Simulation summary

Calculations on tetragonal K₂NaOBr [P4/mmm, no. 123] with GGA-PBEsol yield a volume of 24.8 Å³ per atom.

Calculations on hexagonal Lu₄SnC₂Bi [P-6m2, no. 187] (at the lattice parameters of Lu₄SnC₂Sb) with r²SCAN (remark: without LO-TO splitting) yield a highest zone-center phonon frequency of 507 cm⁻¹.

With GGA-PBEsol, we obtain for tetragonal YBiO₂F₂ [P-4m2, no. 115] a formation energy of -2.85 eV per atom.

Calculations on orthorhombic La₃Zn₂ [Immm, no. 71] with HSE yield a density of states within about 0.2 eV of the Fermi level of 0.967 states/eV per atom.

As measured, WO2 (P21/c) has a volume of 11.09 Å³/atom (diffraction). Calculations on rutile WO2 [P42/mnm] with TM yield a volume of 11.2 Å³ per atom.

With r²SCAN, we obtain for orthorhombic NbRhCo₂Ni₂ [Imm2, no. 44] a net magnetic moment of 0.73 μB per atom.

Calculations on monoclinic Na₂Ga₂O₂SSe [Pm, no. 6] (biaxially strained by +1% in the (001) plane) with GGA-PBEsol yield a lowest optical phonon at the zone centre (negative if imaginary) of 71.58 cm⁻¹, a mean electronic relative permittivity of 4.077 and a long-wavelength refractive index (mean over directions) of 2.019.

With r²SCAN, we obtain for rhombohedral RbCO₃ [R-3c, no. 167] (biaxially strained by -3.6% in the (11-20) plane) (remark: doubtful: the result may have an error that comes from the set-up or the analysis; without LO-TO splitting) a highest zone-center phonon frequency of 1446 cm⁻¹.